First-principles data

ZrAgAl (space group P-62m), on the lattice of ZrPtAl by DFT-HSE06 -> theoretical VBM–CBM gap 0.00 eV
AgCuAlInS4 (space group I-4, no. 82) by DFT-r2SCAN -> formation energy per atom -0.77 eV per atom
HfCo2Ni2Al3 (space group P-4m2, no. 115), with the lattice vectors of HfCo2Ni2Ga3 by TASK -> density of states N(E) averaged over approximately EF ± 0.2 eV 0.675 states/eV per atom
TaRhCoHg (space group I-4m2, no. 119) by DFT-PBEsol -> density of states N(E) averaged over approximately EF ± 0.2 eV 0.455 states/eV per atom, mean magnitude of the group velocity on the Fermi surface 4.725 10⁵ m/s
Pt2Ni3Pb4 (space group P3m1, no. 156), pressure: 6 GPa by HSEsol -> theoretical VBM–CBM gap 0.00 eV
SrPbW2O8 (space group I-4, no. 82) by TPSS -> volume 15.0 Å³ per atom
W2MoGe2Si4 (space group Fmm2), +1.5% shear strain between [001] and [100] by DFT (LDA) -> density of states N(E) averaged over approximately EF ± 0.2 eV 0.128 states/eV per atom
ZrTi2W (space group P4/mmm, no. 123) by DFT-HSE06 (remark: doubtful: it includes the strain energy of another functional's geometry) -> formation energy per atom 0.11 eV per atom
Fe5B2 (space group Cmmm, no. 65) by SevenNet-0 (machine-learned potential) -> frequency of the lowest Γ-point optical mode (negative values denote imaginary frequencies) 128.0 cm-1
Li6TaBiO8 (space group Fmm2, no. 42), -2% [010] uniaxial strain by GW (G0W0 from PBEsol) -> theoretical minimum direct band gap 4.320 eV
Li3MgIn4 (space group P-4m2, no. 115) by DFT-r2SCAN -> unit-cell edge length a 5.152 angstrom, cell parameter along the c axis 6.363 angstrom, ρ 4.959 g/cm3, average nearest-neighbour interatomic distance 3.020 angstrom
Sr2AgHgBi2 (space group P3m1, no. 156), +1.5% equibiaxial strain in (0001) by r2SCAN+rVV10+SOC -> density of states N(E) averaged over approximately EF ± 0.4 eV 0.242 states/eV per atom
MgCdIn4Se8 (space group R3m) by DFT-PBEsol -> formation energy per atom -0.59 eV per atom
Ge2Bi2Se5, sheet, -0.5% equibiaxial in-plane strain by TPSS -> EA 4.81 eV
PbSnO3 (lead metastannate) (space group C2/m, no. 12), -1.5% equibiaxial strain in (001) by TM -> theoretical minimum direct band gap 2.072 eV; vs experiment: unstrained PbSnO3 (Fd-3m): band gap = 2.8 eV (powder, UV-vis diffuse reflectance)
Pb3Ti2SnO9 (space group Cm) by DFT-r2SCAN -> minimum first-shell distance around Sn 2.007 angstrom, maximum first-shell bond length around tin 2.163 angstrom
CaRhO6Br (space group P312, no. 149) by MS2 -> electron band mass 1.55 m_e
LaCoNb2O7Br (space group P4/mmm, no. 123), +1.5% equibiaxial strain in (001) by PET-OMat-S (machine-learned potential) -> E_strained − E_unstrained 4.222 meV atom⁻¹, half-trace of the in-plane stress tensor (compression negative) 2.791 GPa
BaSrHgGe (space group F-43m, no. 216), with the lattice vectors of BaSrHgSn by BEEF-vdW -> aggregate compressional wave velocity VP 2.569 km s⁻¹, polycrystalline transverse sound velocity 1.577 km s⁻¹, Debye temperature from elastic wave velocities 156.2 K
CsCrSb2S7 (space group C2, no. 5) by OFR2 -> net magnetization 0.27 μB per atom
Na2MoF6 (space group P-31m, no. 162), +1.5% equibiaxial strain in (10-10) by DFT-HSE06 -> largest on-site spin moment 1.738 μB
MoIrNi (space group P21/m, no. 11) by MACE-MPA-0 (machine-learned potential) -> bulk modulus B 258 GPa
Ca3SeO6 (space group R-3) by DFT-PBEsol -> frequency of the lowest Γ-point optical mode (negative values denote imaginary frequencies) 130.7 cm-1
AgFeSnSe4 (space group Imma), +1% biaxial strain in the (001) plane by DFT-PBEsol -> net magnetization 0.14 μB per atom